Computed values

Within GGA-PBEsol, CaMgAgY [F-43m] is found to have a volume per atom of 25.3 A^3/atom.
As4SiS8 [F-43m] (at 0.5 GPa) was studied in r²SCAN, where its volume per atom equals 22.0 A^3/atom.
CsPbCO3F [P-6m2] (+1.5% biaxial strain in the (0001) plane) was studied in PET-OMat-S (machine-learned potential), where its volume per atom equals 19.2 A^3/atom. Measurements on unstrained CsPbCO3F (P-6m2) find a volume of 18.35 Å³/atom (293 K, diffraction).
ZrTiSi [I4/mmm] (+2.4% biaxial strain in the (001) plane) was studied in r²SCAN, where its volume per atom equals 18.2 A^3/atom.